Calculated properties

Q: What does LDA give for Ge3Si (R3m) (-2.25% biaxial strain in the (0001) plane)?
A: The lowest zone-centre optic mode frequency (negative when imaginary) is 65.72 cm-1.

Q: What does GGA-PBE give for Ta2Se8I (I422) (+0.8% biaxial strain in the (001) plane)?
A: The volume is 28.6 Å3/atom.

Q: What does GGA-PBE give for In4GaSb5 (R3m)?
A: The ΔHf is -0.12 eV per atom.

Q: What does SevenNet-0 (machine-learned potential) give for orthorhombic ZnGeN2 (Pna21) (+2.4% biaxial strain in the (010) plane, other dimensions held)?
A: The strain-induced change in total energy is 15.38 meV/atom and the average of the two in-plane principal stresses (tension taken as positive) is 8.329 GPa.

Task: estimate the PBE+D3(BJ) result for CO2Ti2 (I-4m2) (-1.2% biaxial strain parallel to (110)).
Answer: calculated Eg 0.86 eV

Task: estimate the HSE06@PBE result for BeO2Zn (Pmn21) (-1% biaxial strain parallel to (001)).
Answer: calculated Eg 4.11 eV

Task: estimate the HSE06@PBE result for Ag3CsO2 (P-3m1) (+0.8% biaxial strain parallel to (0001)).
Answer: calculated minimum direct energy gap 2.652 eV

Q: What does GGA-PBE give for rutile vanadium dioxide (P42/mnm)?
A: The density of states at the Fermi level is 0.456 states/eV per atom, the degree of spin polarisation around EF is 96.83 % and the largest local spin magnetic moment μ_spin is 0.907 μ_B.

Q: What does r2SCAN+D3(BJ) give for In3NPAs (P3m1) (+4.5% biaxial strain in the (0001) plane)?
A: The D(E) averaged from about 0.2 eV below to about 0.2 eV above EF is 0.068 states/eV per atom.

Q: What does GGA-PBE give for Al4GaIn2Sb7 (Imm2)?
A: The density is 4.690 g/cm³, the mean nearest-neighbor separation is 2.719 Å, the lattice parameter along the a axis is 4.485 Å, the b-axis lattice constant is 31.37 Å, the cell length c is 6.341 Å and the mean Sb-site bond distance (CN = 4) is 2.747 Å.

Q: What does rVV10 give for Ga2AlB2N5 (Imm2) (-3.6% biaxial strain in the (001) plane, other dimensions held)?
A: The strain-induced change in total energy is 41.06 meV/atom and the average of the two in-plane principal stresses (tension taken as positive) is -21.69 GPa.

Q: What does GGA-PBEsol give for GeO8SnTi2 (Pmmm) (+1.6% strain applied along the [001] axis)?
A: The lattice parameter along the a axis is 2.968 Å, the b-axis lattice constant is 6.538 Å, the cell length c is 6.640 Å, the density is 5.349 g/cm³, the mean nearest-neighbor separation is 1.947 Å and the smallest first-neighbour distance of germanium is 1.916 Å.

Task: estimate the GGA-PBEsol result for NiAs-type scandium monotelluride (P63/mmc) (+3% biaxial strain parallel to (0001)).
Answer: strain perpendicular to the (0001) plane -3.448 %

Q: What does PET-OMAD-S+D3(BJ) (machine-learned potential) give for Mo3S6Te2W (Imm2) (-3% biaxial strain parallel to (010))?
A: The volume is 17.4 Å3/atom.

Q: What does GGA-PBE give for Y3Sc5N8 (Cmm2) (remark: doubtful: it includes the strain energy of another functional's geometry)?
A: The ΔHf is -1.78 eV per atom.

Q: What does GGA-PBE give for Cr3CN2 (Immm)?
A: The magnetization M is 0.75 μB per atom.

Q: What does HSEsol give for lithium ferrophosphate (Fdd2) (alternating spin-up and spin-down (001) planes)?
A: The magnetization M is 0.00 μB per atom.
Measurements on LiFePO4 (orthorhombic olivine, Pnma) find a saturation moment per atom of 0.6286 μB (single crystal, in a saturating field, 5 K, pulsed-field magnetization).

Q: What does GGA-PBE give for GePd3Pt3Si2 (Amm2) (+2.4% biaxial strain parallel to (001))?
A: The D(E) averaged from about 0.2 eV below to about 0.2 eV above EF is 0.203 states/eV per atom.

Task: estimate the r²SCAN result for HgMgS2 (R3m) (+1.5% biaxial strain parallel to (0001)).
Answer: strain perpendicular to the (0001) plane -1.313 %

Q: What does r²SCAN give for O4SiSn (Cc) (+2.4% strain along the [010] axis, no transverse cell relaxation)?
A: The electron band mass is 0.54 m0.

Q: What does GGA-PBEsol give for NaO2SV (P4/mmm) (constrained to the NaTaO2S lattice)?
A: The largest local spin magnetic moment μ_spin is 0.000 μ_B.

Q: What does r²SCAN give for BaCaHfZrO6 (I-4) (-0.5% biaxial strain in the (100) plane)?
A: The electron band mass is 1.21 m0.

Q: What does PBE0@PBE give for rock-salt lithium chloride?
A: The calculated Eg is 8.34 eV.
In experiments on it, the band gap is 9.4 eV (NaCl structure).

Q: What does PET-OMAD-S (machine-learned potential) give for CF5Y3 (P-62m)?
A: The volume is 14.2 Å3/atom.